Within PET-OMAD-S (machine-learned potential), the Pd-Ag-Bi compound Pd2AgBi (Fm-3m, no. 225) is found to have a lowest q = 0 optical phonon frequency ν_opt (minus sign if imaginary) of 102.3 cm^-1.

Within DFT (PBE), Sn3C (Pmn21) is found to have a D(E) averaged from about 0.2 eV below to about 0.2 eV above EF of 0.411 states/eV per atom.

Within DFT (PBEsol), scandium indium gallium nitride (ScIn4GaN6) (C2/m, no. 12) (biaxially strained by -2.4% in the (001) plane) is found to have an electron effective mass of 0.12 mₑ.

ZrGeSiO6 (P2, no. 3) was studied in MACE-MPA-0 (machine-learned potential) (remark: without LO-TO splitting), where its ω_max(Γ) equals 979 cm^-1.

Within DFT (r2SCAN), sodium cobalt zirconium fluoride (NaCoZr2F11) (C2/m, no. 12) is found to have a largest atomic spin magnetic moment of 2.790 μB.

Within PET-MAD-S 1.6 (machine-learned potential), the Y-Mg-Cd compound Y2Mg3Cd5 (Amm2, no. 38) is found to have a volume per atom of 24 Å3/atom.

Within PBE+U, thallium manganese fluoride (Tl2MnF4) (P4122, no. 91) is found to have a largest atomic spin magnetic moment of 4.670 μB.

Within DFT (PBE), ilmenite-type calcium metastannate (remark: doubtful) is found to have a hole effective mass mh* harmonically averaged over directions of 2.237 mₑ.

TaAl (P4/mmm) was studied in PBE+rVV10L (remark: without LO-TO splitting), where its ω_max(Γ) equals 301 cm^-1.

When NbN (phase not stated) is measured, the formation enthalpy is -236.4 kJ/mol (298.15 K). WC-type niobium(III) nitride was studied in SevenNet-0 (machine-learned potential), where its heat of formation equals -1.0 eV atom⁻¹.

Within PBE+U, lithium indium iron oxide (Li4In3FeO8) (C2/m, no. 12) is found to have a volume per atom of 11 Å3/atom.

Within PBE+D3(BJ), vanadium tungsten molybdenum sulfide (V2WMoS8) (Pmm2, no. 25) (biaxially strained by -1.5% in the (010) plane) (remark: doubtful) is found to have a D(E) averaged from about 0.4 eV below to about 0.4 eV above EF of 0.459 states/eV per atom.

Sc2CO5 (Imm2, no. 44) was studied in SevenNet-l3i5+D3(BJ) (machine-learned potential), where its volume per atom equals 12 Å3/atom.

the Ba-La-Bi compound Ba3La2Bi3 (P-4m2, no. 115) was studied in DFT (PBE), where its heat of formation equals -0.6 eV atom⁻¹.

Within DFT (r2SCAN), In7AlAs8 (Pmm2) (+1.5% biaxial strain in the (001) plane) is found to have a lattice constant a of 4.346 angstrom, a cell length b of 8.695 angstrom, a lattice parameter c of 11.89 angstrom, a D_calc of 5.285 g/cm3, an average distance from each atom to its closest neighbor of 2.606 angstrom and a minimum distance from As to its nearest neighbors of 2.492 angstrom.

gadolinium silver germanide (GdAg6Ge4) (Amm2, no. 38) was studied in PBE+U, where its total magnetic moment per atom equals 0.0 μB/atom.

Experiment gives unstrained CuInO2 (R-3m) a volume of 13.60 Å³/atom (diffraction). Within PW91, delafossite copper indium oxide (biaxially strained by +2.25% in the (0001) plane) is found to have a volume per atom of 15 Å3/atom.

Within RPBE, palladium cobalt silicide (PdCoSi2) (Pmc21, no. 26) (remark: doubtful: it includes the strain energy of another functional's geometry) is found to have a heat of formation of -0.5 eV atom⁻¹.

As measured, Ru (P63/mmc) has a bulk modulus of 327.1 GPa. bcc elemental ruthenium was studied in SevenNet-l3i5 (machine-learned potential) (remark: doubtful: the cell is unstable against strain in DFT), where its compression modulus equals 274 GPa.

Within DFT (PBE), the Ni-Cu compound NiCu (Pm-3m, no. 221) is found to have a total magnetic moment per atom of 0.1 μB/atom.

magnesium hafnium silicide (MgHf11Si8) (P4/m, no. 83) was studied in PET-OMat-S (machine-learned potential), where its VRH shear modulus G equals 91.79 GPa, its Hill-averaged Young's modulus equals 224.9 GPa, its C11 equals 264.4 GPa, its C12 equals 59.13 GPa, its C13 equals 92.66 GPa and its C33 equals 210.0 GPa.

Within Tersoff (force field), SiGe (P63/mmc, no. 194) (+2.4% [11-20] uniaxial strain) is found to have a lowest q = 0 optical phonon frequency ν_opt (minus sign if imaginary) of 75.24 cm^-1.

Within DFT (PBE), NbSiC2 (P3m1) is found to have a heat of formation of 0.0 eV atom⁻¹.

Al4Ga3As7 (R3m) (R3m order with 43% unlike pairs) was studied in DFT (PBE), where its D_calc equals 4.224 g/cm3, its average distance from each atom to its closest neighbor equals 2.483 angstrom, its lattice constant a equals 4.059 angstrom and its lattice parameter c equals 69.56 angstrom.